Calculated properties

## triclinic SrWSiN<sub>4</sub> (P1, No. 1)
r²SCAN results
cell volume per atom: 15 Å^3/atom

## cubic ordered Hg<sub>0.75</sub>Zn<sub>0.25</sub>S (P-43m, No. 215)
r2SCAN+rVV10 results
modulus of rigidity (G): 17 GPa
Young's modulus of elasticity: 46 GPa

## hexagonal IrO<sub>3</sub> (10-12) (P6<sub>3</sub>22, No. 182)
r²SCAN results
work function φ: 6.9 eV

## triclinic ordered CuBTe<sub>0.25</sub>Se<sub>1.75</sub> (001) (P1, No. 1)
r²SCAN results
surface energy σ: 0.3 J/m^2

## ScTaO4 (Cmmm)
r²SCAN results
calculated E<sub>g</sub>: 3.1 eV

## rhombohedral BiGeSe<sub>3</sub> (R3m, No. 160)
r2SCAN+rVV10 results
cell volume per atom: 25 Å^3/atom

## NiPtS2Br2 (P-3m1), temperature: 300
Boltzmann equation in r2SCAN+rVV10 results
mean phonon Γ/ω (r2SCAN+vdW, 300 K): 0.7 %
relative coherence contribution to the lattice thermal conductivity at 300 K (BTE, r2SCAN): 0.23 %

## rhombohedral RuOs<sub>3</sub>Ge<sub>4</sub> (R3, No. 146)
HSE results
calculated E<sub>g</sub>^dir: 0.88 eV

## Li5Cu(PO4)2 (Pm), element: O, hole: whole
r2SCAN, with a whole hole results
energy of the first inflection in the oxygen K-edge XANES in the full core-hole (FCH) approximation: 534.9 eV
position of the lowest-energy peak in the oxygen K-edge X-ray absorption spectrum calculated with a full 1s core hole: 536.9 eV
cross-section σ at the first oxygen K-edge NEXAFS peak with a full 1s hole: 1.838 Mb
O K-edge XANES main peak position with a full core hole: 536.9 eV

## monoclinic Cd<sub>2</sub>Te<sub>3</sub>O<sub>8</sub> (C2/c, No. 15), temperature: 900, bands: hse06, carriers: holes, doping: 19
strained cells' stresses (r2SCAN) results
longitudinal elastic modulus (AMSET input): 61 GPa

## tetragonal Au<sub>2</sub>Zn<sub>3</sub> (I4/mmm, No. 139), start: r²SCAN
G0W0 from r2SCAN results
G0W0 electron lifetime at 2 eV: 17.3 fs
electron IMFP at 2 eV (G0W0): 20.2 nm
G0W0 hole lifetime at 2 eV: 15.6 fs
hole λ<sub>inel</sub> (2 eV, G₀W₀): 18.4 nm
electron IMFP at 5 eV (G0W0): 5.5 nm

## triclinic ordered CuIn<sub>0.5</sub>Al<sub>0.5</sub>Se<sub>0.5</sub>S<sub>1.5</sub> (P1, No. 1)
DD-RSH-CAM with spin-orbit coupling results
calculated E<sub>g</sub>: 2.5 eV

## Bi2MoO6 (Pca21)
HSE results
calculated E<sub>g</sub>^dir: 3.25 eV
calculated band-gap energy (incl. SOC): 3.20 eV
experiment: band gap = 2.56 eV (orthorhombic Aurivillius, powder, UV-vis diffuse reflectance)

## trigonal HfAl<sub>4</sub>C<sub>4</sub> (P-3m1, No. 164)
r²SCAN results
magnetic moment: 0.0 μB per atom

## orthorhombic BaGeSi (Pnma, No. 62)
r²SCAN results
calculated E<sub>g</sub>^dir: 1.08 eV

## monoclinic Fe<sub>2</sub>VO<sub>5</sub> (C2/c, No. 15)
r2SCAN+U, with HSE06's ε∞ results
static dielectric constant κ: 32

## tetragonal Cs<sub>2</sub>ErAlO<sub>4</sub> (I-4, No. 82)
PBE0 results
remark: 4f levels left out
calculated E<sub>g</sub>^dir: 5.75 eV

## tetragonal ThHf<sub>3</sub>Zr<sub>4</sub>O<sub>16</sub> (I-4m2, No. 119)
HSE results
magnetic moment: 0.0 μB per atom

## tetragonal NbGa<sub>3</sub> (I4/mmm, No. 139), spin-orbit: if heavy
r²SCAN results
300 K resistivity of 8-nm-wide square nanowires from r2SCAN, corrected for spin-orbit interaction where applicable: 65.0 uOhm cm

## tetragonal NbMo<sub>2</sub> (I4/mmm, No. 139)
phonons alone in PBEsol, at 300 K, with spin-orbit coupling results
phonon-limited electrical resistivity at 300 K including spin-orbit coupling: 4.73 uOhm cm
electron mean free path at 300 K including spin-orbit coupling: 18.3 nm

## tetragonal ZnAu<sub>2</sub>O<sub>2</sub> (P4<sub>1</sub>2<sub>1</sub>2, No. 92)
r²SCAN results
calculated E<sub>g</sub>: 0.0 eV

## monoclinic Al<sub>2</sub>Ge<sub>3</sub>O<sub>9</sub> (P2/m, No. 10)
HSE results
formation energy per atom: -2.2 eV per atom

## orthorhombic BaCr<sub>2</sub>VO<sub>6</sub> (Cmc2<sub>1</sub>, No. 36), temperature: 300, mass of: Ba, mass: 226.0
Boltzmann equation in r2SCAN+U, with Ba's mass set to 226 results
remark: without scattering by spins
lattice thermal conductivity along the b axis at 300 K (BTE, r2SCAN+U) with the atomic mass of one element modified: 10.36 W/m-K
lattice thermal conductivity along the c axis at 300 K (BTE, r2SCAN+U, one element's mass altered): 2.93 W/m-K

## Sr4TiTa3O12 (P4/mmm)
r²SCAN results
cell volume per atom: 13 Å^3/atom